Formula, Space group, System, measured, Method, Remark, Result
orthorhombic Au6CdAs, Pmm2, -, -, DFT (r2SCAN), -, density of states within about 0.2 eV of the Fermi level 0.261 states/eV per atom
Mg4Pd2GaAl, P-6, -, -, PET-MAD-S 1.6 (machine-learned potential), -, volume 18 Å³ per atom
rhombohedral KRhF6, R-3, "biaxial ε∥ = +2%, (10-10) plane", -, DFT (r2SCAN), -, "largest spin moment on one atom 1.262 μB; energy relative to the unstrained cell 0.016 meV/atom; mean in-plane stress, positive in tension 0.737 GPa"
Co2Ni3, C2/m, -, -, DFT (PBEsol), -, volume 10 Å³ per atom
Ag2CuAl, P4/mmm, on the lattice of Ni2CuAl, -, HISS, -, elastic constant C44 229.7 GPa
tetragonal Ti4MoPt3, P4/mmm, -, -, LAK, -, density of states within about 0.2 eV of the Fermi level 0.954 states/eV per atom
La2Pt2SiGe3, Amm2, +3% uniaxial strain along [001], -, DFT (r2SCAN), -, "density of states within about 0.2 eV of the Fermi level 0.346 states/eV per atom; uniaxial stress, positive in tension 3.148 GPa"
monoclinic HfSn3S4Se2Te2, Cm, "biaxial ε∥ = -2.4%, (001) plane", -, EV93, -, theoretical band gap 0.0 eV
rhombohedral LaGe2BiO6, R-3m, -, -, PET-OMat-S (machine-learned potential), -, bulk modulus 62 GPa
C10H24Cu2N4O8, P-1, at 1 GPa, -, rev-vdW-DF2+U, not the ground state, largest spin moment on one atom 0.608 μB
Ru, Im-3m, -, Ru (P63/mmc): volume = 13.55 Å³/atom (diffraction), EAM (force field), -, volume 13 Å³ per atom
monoclinic C6F4I2, P21/c, "biaxial ε∥ = +2%, (001) plane", "unstrained C6F4I2 (P21/c): volume = 17.39 Å³/atom (180 K, diffraction)", rVV10, -, volume 17 Å³ per atom
B2 PtAl, Pm-3m, -, -, vdW-DF2, -, density of states within about 0.2 eV of the Fermi level 0.344 states/eV per atom; mean Fermi velocity 9.695 10⁵ m/s
triclinic ordered P2Te0.25Se2.75, P1, -, -, rev-vdW-DF2, -, theoretical smallest direct gap 1.357 eV
tetragonal Cu8Ga, I4/mmm, -, -, GFN1-xTB (tight binding), -, shear modulus (Hill average) 8.11 GPa; Young's modulus (Hill average) 23.28 GPa; elastic constant C11 66.50 GPa; elastic constant C12 54.25 GPa; elastic constant C13 59.31 GPa; elastic constant C33 68.85 GPa
C18H10Cl2O2S2, P-1, -3.6% uniaxial strain along [100], -, HSE06+D3(BJ), doubtful, mean electron effective mass 7.03 electron masses
rhombohedral MoFeIrPb, R3m, -, -, PET-OMat-S (machine-learned potential), -, elastic constant C44 44.90 GPa; highest zone-centre vibration of the computed cell 190.1 cm⁻¹; Poisson's ratio (Hill average) 0.362; longitudinal speed of sound in a polycrystal 4.168 km/s; transverse speed of sound in a polycrystal 1.938 km/s; elastic Debye temperature 255.3 K
tetragonal CuAlTe2, P42/m, -, -, DFT (PBEsol), without LO-TO splitting, highest zone-center phonon frequency 355 cm⁻¹
monoclinic ZrW2SeS5, Cm, -, -, rev-vdW-DF2, -, volume 20 Å³ per atom
rhombohedral CdZrF6, R-3, -, -, DFT (PBEsol), doubtful, mean distance to the nearest neighbour 2.028 Å; lattice constant a 5.939 Å; lattice constant c 14.62 Å; mean distance from the Zr site to its 6 nearest neighbours 2.001 Å
Ca3TeO6, R-3, -, -, DFT (r2SCAN), -, volume 13 Å³ per atom
orthorhombic Co2Pd3Fe, Pmm2, under uniaxial strain of -0.5% in the [001] direction, -, EAM (force field), -, volume 13 Å³ per atom
orthorhombic LiHTe, Pmc21, -, -, DFT (r2SCAN), -, hole mass (harmonic mean over directions) 0.641 m_e
rhombohedral Ti3Mo2C2N3, R3m, -, -, PET-OMat-S (machine-learned potential), -, lowest optical phonon at the zone centre (negative if imaginary) 78.81 cm⁻¹